CSiO4 (F-43m)
functional: DFT (PBE)
volume: 14 Å³/atom

Cu2SrAs2 (P-3m1), -2.4% (0001) biaxial strain
functional: r2SCAN meta-GGA
volume: 20 Å³/atom

ordered Cd0.5Mg0.5SnO2 (P4mm)
functional: rev-vdW-DF2
volume: 17 Å³/atom

ordered Hg0.5Zn0.5S0.75Se0.25 (P3m1)
functional: LAK
volume: 25 Å³/atom

GeSi3 (R3m)
functional: DFT (PBE)
volume: 21 Å³/atom

Si7Ge3Sn4 (R3m), at 1.5 GPa
functional: DFT (PBEsol)
volume: 24 Å³/atom

Se (Pm-3m), +1.2% biaxial strain in the (001) plane
functional: r²SCAN+D3(BJ)
volume: 22 Å³/atom
experimental value: unstrained Se (P21/c): volume = 29.81 Å³/atom (299 K, diffraction)

GaAlSb2 (P-4m2)
functional: PET-MAD-S 1.6 (machine-learned potential)
volume: 29 Å³/atom

AlB2-type Al2Th, under uniaxial strain of -1.2% in the [0001] direction
functional: r²SCAN+rVV10
volume: 23 Å³/atom
experimental value: unstrained Al2Th (P6/mmm): volume = 23.13 Å³/atom (diffraction)

Ba4NaSb3O (I4/mcm)
functional: DFT (PBE)
volume: 36 Å³/atom

Na3PS2Se2 (P21)
functional: MACE-MPA-0 (machine-learned potential)
volume: 24 Å³/atom

Li5TaS5 (C2/m)
functional: DFT (PBE)
volume: 18 Å³/atom

Ni2PtMn (Pmmm)
functional: DFT (PBE)
volume: 13 Å³/atom

anti-Th3P4-type La4Sb3, under uniaxial strain of -0.8% in the [111] direction
functional: PET-OMAD-S (machine-learned potential)
volume: 32 Å³/atom
experimental value: unstrained La4Sb3 (I-43d): volume = 32.08 Å³/atom (diffraction)

CrZr2B2 (P4/mbm), +1% (001) biaxial strain
functional: DFT (PBE)
remark: not the ground state
volume: 13 Å³/atom

ordered Hg0.2Zn0.8S (R3m), under uniaxial strain of +1% in the [1-100] direction
functional: Stillinger-Weber (force field)
volume: 21 Å³/atom

ordered Ta0.6Nb0.4C (C2/m)
functional: MACE-MPA-0 (machine-learned potential)
volume: 11 Å³/atom

Hg2PH (R3m)
functional: DFT (PBEsol)
volume: 20 Å³/atom

WHf2SiO8 (Pm)
functional: PET-OMat-S (machine-learned potential)
volume: 11 Å³/atom

SnHfSe4 (Imma)
functional: r2SCAN meta-GGA
volume: 27 Å³/atom

NbBiLi2O6 (R3)
functional: DFT (PBEsol)
volume: 11 Å³/atom

cubic SnSrO3
functional: DFT (PBE)
volume: 14 Å³/atom
experimental value: SnSrO3 (Pnma): volume = 13.07 Å³/atom (diffraction)

GeSiO4 (C2221), +2% uniaxial strain along [001]
functional: DFT (PBEsol)
volume: 14 Å³/atom

TaScO4 (P-4m2)
functional: DFT (PBE)
volume: 11 Å³/atom